Simulation summary

MACE-MPA-0+D3(BJ) (machine-learned potential) gives rutile-type SiO2(001) surface (8.1 Å thick film) a surface formation energy of 2.96 J m-2. Measurements on SiO2 (phase not stated) find a mean surface energy of 0.307 J/m² (silica).

HSE06 gives GeSi2O6 in C2 a calculated max. energy gap near EF of 6.492 eV and a calculated gap between the highest occupied and lowest unoccupied levels of 6.492 eV.

PBEsol gives fcc Ni(001) surface (10.6 Å thick film) an E_vac − EF of 5.01 eV. Experiment gives the (001) surface of Ni (Fm-3m) a work function of 5.22 eV ((001) face).

PBE gives Cu5Pt in C2/m a minimum distance between any two atoms of 2.592 Å.

PBEsol gives CsRbSe in P4/nmm an atomic volume of 44.8 Å3/atom.

PBE predicts that HfTiCN in P4/mmm (at a (001) biaxial strain of +0.5%, indices referred to the ordered structure's axes) has an a-axis lattice constant of 3.153 Å and a cell length c of 4.490 Å.

PBEsol predicts that Co in Fm-3m has an electronic density of states near the Fermi level (within about 0.2 eV) of 1.139 states/eV per atom, a Fermi-surface average of vF of 3.767 10⁵ m/s, a spin polarization near the Fermi level of -74.10 % and a largest local magnetic moment (spin contribution) of 1.631 μB. When Co (cubic close-packed (fcc), nanocrystalline, Fm-3m) is measured, the ordered moment is 1.8 μB (film, 21.6 nm, for Co, 300 K, SQUID magnetometry).

RPBE gives c-BAs(110) surface (8.5 Å thick film) a valence band maximum below the vacuum level of 5.12 eV.

r2SCAN gives Al5PAs3Sb(010) surface in Imm2 (8.2 Å thick film) (remark: doubtful: it includes the strain energy of another functional's geometry) a surface formation energy of 0.80 J m-2.

r2SCAN gives the (001) surface of Ru in Fm-3m (5.6 Å film) (remark: doubtful: it includes the strain energy of another functional's geometry) a surface formation energy of 3.26 J m-2.

PBE predicts that the (11-20) surface of ScAlN2 in R-3m (7.6 Å film) has a surface formation energy of 2.65 J m-2.

HSE06@PBE gives AlLiS2(11-20) surface in R3m (3.8 Å thick film) a CBM depth below vacuum of 2.61 eV.

MACE-MPA-0 (machine-learned potential) predicts that Ga2AlLi3O6 in C2/m has an atomic volume of 8.8 Å3/atom.

r2SCAN+D3(BJ) predicts that a Br substitutional on S (Br_S) (next to 1 Mo and 2 Ta) in ReMo2TaS8 in Pmm2 (1/16 substitution) has a substitution energy E_sub of 0.14 eV.

r2SCAN predicts that PtK2F6(10-10) surface in P-3m1 (5.1 Å thick film) (remark: doubtful: it includes the strain energy of another functional's geometry) has a surface formation energy of 0.25 J m-2.

PBE predicts that Al5GaN6(10-10) surface in P31m (14.1 Å thick film) has a nearest-neighbor distance averaged over all atoms of 1.874 Å, an extent of the slab's atomic coordinates along the surface normal of 12.70 Å and a minimum distance between any two atoms of 1.792 Å.

PBEsol predicts that BiSr2(100) surface in I4/mmm (5.0 Å thick film) has a CBM depth below vacuum of 2.21 eV.

PBEsol gives the (11-20) surface of InGa2Al2As5 in R3m (8.1 Å film) a valence band maximum below the vacuum level of 5.14 eV.

PBEsol gives a neutral C interstitial in Si3CGe2 in P3m1 (24-atom cell) a maximum host-atom displacement of 0.628 Å.

revTPSS predicts that SrSe in I4/mmm (with +3% equibiaxial strain applied parallel to (001)) has a calculated max. energy gap near EF of 2.240 eV and a calculated gap between the highest occupied and lowest unoccupied levels of 2.240 eV. Experimentally, unstrained SrSe (phase not stated) has a band gap of 3.81 eV (2 K, indirect, X-Γ).

LDA gives a free-standing 2D crystal of FeMnPBr in Pmm2 (N = 3 layers) an electronic density of states near the Fermi level (within about 0.2 eV) of 0.742 states/eV per atom, a spin polarization near the Fermi level of 31.91 % and a largest local magnetic moment (spin contribution) of 2.611 μB.

r2SCAN predicts that Bi substituting for Ge (next to 1 Ge and 3 Sn) in SnGe3 in R3m (1 in 21) has an electronic density of states near the Fermi level (within about 0.4 eV) of 0.132 states/eV per atom.

PBEsol+D3 predicts that β-NaFeO2-type ZnGeN2 (remark: doubtful: it includes the strain energy of another functional's geometry) has a ΔHf of -0.50 eV per atom.

LAK gives Pb2SSe(100) surface in P4/nmm (8.5 Å thick film) a CBM depth below vacuum of 3.17 eV.